According to GFN1-xTB (tight binding), tetragonal PtS ((001) in-plane biaxial strain of -1.5%) (remark: doubtful: it relaxed to a cell whose proportions differ from the given one's by over 8%) has a volume per atom of 18.4 Å³ per atom. Measurements on unstrained PtS (P42/mmc) find a volume of 18.36 Å³/atom (diffraction).
According to SOGGA11, CoPSe (P2_1/c) (12 GPa) has a volume per atom of 13.9 Å³ per atom.
According to HSE06, Ge3SSe2 (Amm2) ((001) in-plane biaxial strain of +1.6%) has a density of states within about 0.2 eV of the Fermi energy of 0.039 states/eV per atom.
According to r2SCAN, Ga2O7Si2 (C2/m) has a shortest Si–neighbor distance in the first coordination shell of 1.588 Å and a longest Si–neighbour distance in the first coordination sphere of 1.644 Å.
According to mBEEF, AlLa2 (Pnma) has an E_form of -0.32 eV/atom.
According to HSE06, Rb3ClBr2 (P-3m1) (on the lattice of Cs3ClBr2) has a calculated minimum direct band gap of 5.079 eV, a G_VRH of 4.52 GPa, an aggregate Young's modulus Y (VRH) of 10.58 GPa, an elastic tensor component C11 of 11.59 GPa, an elastic tensor component C12 of 2.53 GPa and an elastic tensor component C13 of 1.96 GPa.
According to BLYP, ordered Sr0.25Ca0.75Au (P3m1) has a density of states within about 0.2 eV of the Fermi energy of 0.462 states/eV per atom.
According to LDA, Cl5Sb (P2_1/c) has a hole effective mass (harmonic mean over directions) of 2.240 m₀.
According to SevenNet-0 (machine-learned potential), IrRu5 (Cmmm) has a lowest zone-center optical phonon frequency (negative if imaginary) of -114.9 cm⁻¹.
According to PBEsol, Cl6KYZn (P312) has a bulk modulus B_0 of 17 GPa.
At the r²SCAN+rVV10 level, Br4Cl2Ge3 (P-3m1) shows a calculated minimum direct band gap of 2.560 eV.
According to SevenNet-l3i5+D3(BJ) (machine-learned potential), C26H8I2F14N2O4 (P-1) has an E_form of -0.68 eV/atom.